DFT results

Compound; Space group; System; experiment; Theory; Remark; Result
layered monoclinic GeS2; -; -; "density = 2.935 g/cm³ (α (high-temperature form)); GeS2 (phase not stated): cohesive energy = 3.63 eV per atom (heats of formation)"; r2SCAN+rVV10; -; "density 2.93 g/cm³; energy above competing phases 8 meV/atom; cohesive energy 3.80 eV/atom"
monoclinic Ag2ZnSiSeS3; Cm; -; -; r2SCAN+rVV10; -; energy of formation -0.53 eV per atom
Y2Ni12As7; P-6; -; -; DFT-r2SCAN; -; bulk modulus 159 GPa
Tl3SiTe3; P-1; neutral Tl vacancy, Tl-rich; -; r2SCAN+rVV10; -; defect formation energy 1.09 eV
orthorhombic Sc2SnTe4; Pnma; -; -; the study of doping limits (r2SCAN+rVV10, against HSE06's band edges); -; "p-type doping limit above the valence-band top -0.07 eV; n-type doping limit below the conduction-band bottom 0.48 eV"
orthorhombic Tb2Co2Al; Immm; (001) face; -; DFT-r2SCAN; on (001); barrier to splitting gaseous N2 in r2SCAN 0.00 eV
beta-YF3; -; interstitial Mg; -; the study of a defect (r2SCAN, against HSE06's band edges); -; "defect's formation energy in mid-gap, under the growth that favours it -1.80 eV; interstitial's formation energy in mid-gap, from its element -1.80 eV"
CdIn4Sb4Se; R3m; -; -; the study of doping limits (r2SCAN+rVV10, against HSE06's band edges); -; "n-type doping limit below the conduction-band bottom -0.362 eV; p-type doping limit above the valence-band top -0.18 eV"
trigonal Ba7PdTa16O48; P31m; -; -; B3LYP; -; energy of formation -3.19 eV per atom
Ti3P-type Ta3Si; -; -; -; r2SCAN+rVV10; -; net moment 0.00 μB per atom
hexagonal Zr6GaTe2; P-62m; -; -; DFT-r2SCAN; -; bulk modulus 117 GPa
β-InSe; -; start: r²SCAN; band gap = 1.34 eV (single crystal, 17 K, optical absorption edge); G0W0@r2SCAN; -; "least direct gap by G0W0 from r2SCAN 1.46 eV; excess of the least direct gap over the band gap by G0W0 from r2SCAN 0.00 eV"
monoclinic Gd7YGa8O24; Cm; -; -; DFT-r2SCAN; -; energy of formation -2.95 eV per atom
monoclinic LaSb3Se6; P2_1/m; -; -; r2SCAN+rVV10; -; energy of formation -0.80 eV per atom
TiCu3Zn; Cmcm; -; -; r2SCAN+rVV10; -; volume 12.6 Å³ per atom
La3GaO6; Cmc21; (201) surface; -; DFT-r2SCAN; -; surface energy 1.10 J/m²
tetragonal Bi15NiV16O64; I-4m2; -; -; DFT-r2SCAN; -; "largest atomic moment 1.74 μB; magnetisation 0.01 T"
InRhO3 perovskite; -; -; -; DFT-r2SCAN; -; net moment 0.00 μB per atom
rhombohedral CaSb2Te4; R-3m; -; -; r2SCAN+rVV10; -; calculated band gap of a free layer 1.19 eV
rhombohedral Bi2Sn3Te6; R-3m; -; -; r2SCAN+rVV10; -; calculated band gap 0.46 eV
Ni7MnO16; P-3m1; (0001) surface; -; r2SCAN+U+rVV10; -; surface energy 0.20 J/m²
orthorhombic MgCoGa2; Cmcm; (010) face; -; DFT-r2SCAN; on (010), N next to Mg, H to Co; "barrier to splitting adsorbed NH3 in r2SCAN 1.04 eV; transition-state energy for splitting NH3 in r2SCAN -0.02 eV"
Li2CaTiO4; I-42m; -; -; DFT-r2SCAN; -; "shear modulus 37 GPa; Young's modulus 96 GPa"
LiMgPd2Al2; P-3m1; -; -; DFT-r2SCAN; -; net moment 0.00 μB per atom
orthorhombic Mg6Ge2Si; Immm; -; -; DFT-r2SCAN; -; "shear modulus 50 GPa; Young's modulus 116 GPa"
orthorhombic Hf4ZnN2; Cmcm; (130) face; -; DFT-r2SCAN; -; surface energy 1.87 J/m²
tetragonal LiPd2Tl; I4/mmm; (101) face; -; DFT-r2SCAN; -; surface energy 1.03 J/m²
orthorhombic Zn2BeO3; Imm2; -; -; r2SCAN+rVV10, averaged at 300 K; -; mean hole mass 1.31 mₑ
triclinic In8Tc(PF6)7F6; P1; -; -; DFT-r2SCAN; -; volume 15.2 Å³ per atom
TiTaSi; I4/mmm; -; -; DFT-r2SCAN; -; "mean surface energy of the equilibrium shape 2.16 J/m²; flatness of the equilibrium shape 1; elongation of the equilibrium shape 1.26; sphericity of the equilibrium shape 0.92; formation energy of a 5 nm particle -0.329 eV per atom"
monoclinic LiGeSbSe3; P2_1; (001) face; -; r2SCAN+rVV10; -; "semilocal ionisation energy 4.72 eV; semilocal electron affinity 4.25 eV"
monoclinic CeTeO5; C2/c; -; -; DFT-r2SCAN; -; "density 5.82 g/cm³; energy above competing phases -23 meV/atom; cohesive energy 5.07 eV/atom"